With PBEsol, we obtain for HfNb3Si4 [Pmmm] a theoretical density of 7.488 g/cc, a mean nearest-neighbour (NN) spacing of 2.601 angstrom, a cell parameter a of 3.594 angstrom, a unit cell dimension b of 4.640 angstrom, a lattice parameter c of 7.574 angstrom and an average distance from the Nb site to its 12 nearest neighbors of 2.842 angstrom. Calculations on tetragonal InLiO [P4/mmm] with PBEsol yield a theoretical density of 5.767 g/cc, a mean nearest-neighbour (NN) spacing of 2.149 angstrom, a cell parameter a of 2.983 angstrom, a lattice parameter c of 4.459 angstrom and an average distance from the Li site to its 2 nearest neighbors of 2.109 angstrom. Calculations on BaCaTi2O6 [Fm-3m] with PBE yield a theoretical density of 4.932 g/cc, a mean nearest-neighbour (NN) spacing of 2.144 angstrom, a cell parameter a of 7.922 angstrom and an average distance from the Ca site to its 12 nearest neighbors of 2.801 angstrom. With PBEsol, we obtain for trigonal Mn4Sn2CN [P-3m1] a theoretical density of 8.258 g/cc, a mean nearest-neighbour (NN) spacing of 2.172 angstrom, a cell parameter a of 3.027 angstrom, a lattice parameter c of 12.25 angstrom and an average distance from the Mn site to its 3 nearest neighbors of 1.977 angstrom. Calculations on rhombohedral Sc4IrCuZn2 [R-3m] with r2SCAN yield a theoretical density of 6.710 g/cc, a mean nearest-neighbour (NN) spacing of 2.816 angstrom, a cell parameter a of 4.628 angstrom, a lattice parameter c of 22.67 angstrom and an average first-shell bond length around the Sc site of 2.949 angstrom. Measurements on In2O3 (D5_3, Ia-3) find a density of 7.179 g/cm³. Calculations on rhombohedral In2O3 [R3m] with PBE yield a theoretical density of 6.595 g/cc, a mean nearest-neighbour (NN) spacing of 2.153 angstrom, a cell parameter a of 3.553 angstrom, a lattice parameter c of 19.18 angstrom and an average first-shell bond length around the In site of 2.206 angstrom. Calculations on monoclinic Ta4NbCr3C4 [Pm] with r2SCAN yield a theoretical density of 11.43 g/cc, a mean nearest-neighbour (NN) spacing of 2.061 angstrom, a cell parameter a of 4.721 angstrom, a unit cell dimension b of 3.032 angstrom, a lattice parameter c of 10.38 angstrom and a β angle of the conventional unit cell of 92.81 °. Calculations on Pb4C3Ge [P3m1] with rev-vdW-DF2 yield a theoretical density of 8.838 g/cc, a mean nearest-neighbour (NN) spacing of 2.370 angstrom, a cell parameter a of 3.877 angstrom, a lattice parameter c of 13.53 angstrom and an average first-shell bond length around the Pb site of 2.346 angstrom. Calculations on hexagonal SbBN2 [P-6m2] with rev-vdW-DF2 yield a theoretical density of 5.406 g/cc, a mean nearest-neighbour (NN) spacing of 1.981 angstrom, a cell parameter a of 3.431 angstrom and an average distance from the Sb site to its 3 nearest neighbors of 1.981 angstrom. Calculations on Pb3CdSn2Se6 [Cmmm] with r2SCAN yield a theoretical density of 7.198 g/cc, a mean nearest-neighbour (NN) spacing of 2.927 angstrom, a cell parameter a of 6.082 angstrom, a unit cell dimension b of 18.04 angstrom, a lattice parameter c of 6.077 angstrom and an average distance from the Se site to its 6 nearest neighbors of 3.031 angstrom. Calculations on cubic SnV3Ge4 [P-43m] with PBEsol yield a theoretical density of 4.942 g/cc, a mean nearest-neighbour (NN) spacing of 2.455 angstrom, a cell parameter a of 5.737 angstrom and an average distance from the V site to its 4 nearest neighbors of 2.418 angstrom. With PBE, we obtain for monoclinic ZrGeO4 [P2_1/c] a theoretical density of 5.556 g/cc, a mean nearest-neighbour (NN) spacing of 1.947 angstrom, a cell parameter a of 5.583 angstrom, a unit cell dimension b of 4.708 angstrom, a lattice parameter c of 5.564 angstrom and a β angle of the conventional unit cell of 111.3 °. Calculations on monoclinic ordered Sb2Se0.5S2.5 [P2_1/m] with PBEsol yield a theoretical density of 5.008 g/cc, a mean nearest-neighbour (NN) spacing of 2.546 angstrom, a cell parameter a of 10.94 angstrom, a unit cell dimension b of 3.853 angstrom, a lattice parameter c of 11.43 angstrom and a β angle of the conventional unit cell of 90.54 °. Calculations on tetragonal CuScO2 [P4/mmm] with PBE+D3(BJ) yield a theoretical density of 5.601 g/cc, a mean nearest-neighbour (NN) spacing of 2.037 angstrom, a cell parameter a of 3.842 angstrom, a lattice parameter c of 2.821 angstrom and an average distance from the Sc site to its 4 nearest neighbors of 2.383 angstrom. With PBEsol, we obtain for trigonal ordered Cd0.5Mg0.5Se [P3m1] a theoretical density of 4.495 g/cc, a mean nearest-neighbour (NN) spacing of 2.593 angstrom, a cell parameter a of 4.266 angstrom, a lattice parameter c of 6.908 angstrom and an average distance from the Mg site to its 4 nearest neighbors of 2.580 angstrom. Calculations on ZnHfF6 [Fm-3m] (-3.6% biaxial strain in the (110) plane) with PBE yield a theoretical density of 4.573 g/cc, a mean nearest-neighbour (NN) spacing of 1.980 angstrom, a min. Zn–1NN distance of 1.934 angstrom, a longest Zn bond length in the first coordination shell of 2.064 angstrom and an out-of-plane strain normal to (110) of 3.879 %. Experimentally, Ca2PbO4 (Pbam) has a = 5.836, b = 9.745, c = 3.381 Å (on the paper's own axes). With PBEsol, we obtain for orthorhombic Ca2PbO4 [Pbam] a theoretical density of 6.075 g/cc, a mean nearest-neighbour (NN) spacing of 2.223 angstrom, a cell parameter a of 5.824 angstrom, a unit cell dimension b of 9.750 angstrom, a lattice parameter c of 3.382 angstrom and an average distance from the Ca site to its 7 nearest neighbors of 2.453 angstrom. Calculations on TiRuNi2Si8 [Cmmm] with PBEsol yield a theoretical density of 4.833 g/cc, a mean nearest-neighbour (NN) spacing of 2.358 angstrom, a cell parameter a of 7.021 angstrom, a unit cell dimension b of 13.10 angstrom, a lattice parameter c of 3.670 angstrom and an average distance from the Ru site to its 8 nearest neighbors of 2.510 angstrom. With PBEsol, we obtain for rhombohedral Cr3Nb3Si2 [R32] a theoretical density of 7.426 g/cc, a mean nearest-neighbour (NN) spacing of 2.452 angstrom, a cell parameter a of 6.771 angstrom, a lattice parameter c of 8.295 angstrom and an average distance from the Cr site to its 14 nearest neighbors of 2.777 angstrom. Calculations on tetragonal Ca2NbSnO6 [P4/mmm] with PBEsol yield a theoretical density of 4.981 g/cc, a mean nearest-neighbour (NN) spacing of 2.166 angstrom, a cell parameter a of 4.003 angstrom, a lattice parameter c of 8.068 angstrom and an average distance from the Ca site to its 12 nearest neighbors of 2.838 angstrom. Calculations on hexagonal YTeCl [P6_3mc] with PBE+D3(BJ) yield a theoretical density of 4.607 g/cc, a mean nearest-neighbour (NN) spacing of 2.853 angstrom, a cell parameter a of 4.234 angstrom, a lattice parameter c of 11.70 angstrom and an average distance from the Y site to its 6 nearest neighbors of 2.887 angstrom. Calculations on trigonal PtIrAgCu [P3m1] with PBE yield a theoretical density of 15.45 g/cc, a mean nearest-neighbour (NN) spacing of 2.716 angstrom, a cell parameter a of 2.753 angstrom, a lattice parameter c of 9.150 angstrom and an average distance from the Pt site to its 12 nearest neighbors of 2.747 angstrom. Calculations on trigonal MnZnTe2 [P-3m1] with PBEsol (remark: not the ground state) yield a theoretical density of 6.903 g/cc, a mean nearest-neighbour (NN) spacing of 2.819 angstrom, a cell parameter a of 4.024 angstrom, a lattice parameter c of 6.440 angstrom and an average distance from the Te site to its 6 nearest neighbors of 2.827 angstrom. Calculations on trigonal Ga3P2As [P3m1] with PBE yield a theoretical density of 4.399 g/cc, a mean nearest-neighbour (NN) spacing of 2.399 angstrom, a cell parameter a of 3.948 angstrom, a lattice parameter c of 9.675 angstrom and an average distance from the Ga site to its 4 nearest neighbors of 2.419 angstrom.